DFT results

Buckingham (force field) gives TiO2 (P3121) a volume of 21.4 A^3/atom. When TiO2 (P42/mnm) is measured, the volume is 10.41 Å³/atom (diffraction).
PBE predicts that cubic Sc₄ZnCdO₈ (#216) has a volume of 12.8 A^3/atom.
PBEsol gives β-Ga₂O₃ (#12) (remark: without LO-TO splitting) a highest Γ-point phonon frequency of 733 cm⁻¹. Measurements on Ga2O3 (C2/m) find a highest zone-centre phonon of 766.7 cm⁻¹ (β, 298 K, Ag(10), highest Raman-active mode).
PBEsol predicts that orthorhombic TiZr₂SiO₈ (#35) has an E_f of -3.15 eV per atom.
PBE0@PBE predicts that wurtzite ZnTe has a computed E_g (direct) of 2.975 eV. Experiment gives ZnTe (P63mc) a band gap of 2.3 eV (nanostructure, micro-photoluminescence of single nanowires at room temperature).
PET-OMat-S (machine-learned potential) gives rhombohedral ordered In₀.₅Al₀.₅Sb (#160) (remark: without LO-TO splitting) a highest Γ-point phonon frequency of 296 cm⁻¹.
vdW-DF-cx predicts that orthorhombic ZrLi₄O₄ (#63) (remark: doubtful: it includes the strain energy of another functional's geometry) has an E_f of -2.54 eV per atom. As measured, ZrLi4O4 (phase not stated) has a formation enthalpy of -567 kcal/mol (single crystal, 298 K).
r2SCAN+D4 predicts that hexagonal Mg₂SbS₂ (#194) has a volume of 24.4 A^3/atom.